Measurements on PbTeO3 (C2/c) find a volume of 17.79 Å³/atom (diffraction). r²SCAN+rVV10 gives lead(II) tellurite (PbTeO3) in P21/m an atomic volume of 16.8 A^3/atom.
DFT (r2SCAN) predicts that HfTaB3 in Cmcm has an α_sol (flat surface) of 44 %, a localised surface plasmon Q factor (−ε1/ε2) for 633 nm light of 0.00, a R(633 nm) of 53 %, a polarised reflectance contrast ΔR at 633 nm of 4 points and an intermediate principal plasma energy normalized to the largest of 0.86.
DFT (r2SCAN) predicts that KNa2B3O6 in P1 (remark: without LO-TO splitting) has a highest-frequency Γ mode without LO–TO splitting of 1569 cm^-1.
DFT (r2SCAN) gives CdTl2In in Fm-3m a magnetic moment of 0.00 μ_B/atom.
When BaBrF (P4/nmm) is measured, the volume is 25.20 Å³/atom (diffraction). r²SCAN+rVV10 gives matlockite-type barium bromide fluoride in P4/nmm an atomic volume of 24.9 A^3/atom.
r²SCAN with independent particles and HSE06's gap predicts that KSb3Te2 in P-3m1 (gap: HSE06, wavelength: 589, thickness: 30) has a spread in the absorption edge across light polarizations of 0.29 eV, an absorption coefficient at 589 nm of 107.57 per μm, a theoretical maximum solar cell efficiency for a film 30 nm thick of 14.2 % and an independent-particle electronic dielectric constant of 39.48.
DD-r²SCANH with spin-orbit coupling gives NaPb2Br5 in C2/c an Eg^dir − Eg (DD-r2SCANH) of 0.15 eV.
DFT (LDA) gives BaMg2PdPt in I4mm an atomic volume of 21.6 A^3/atom.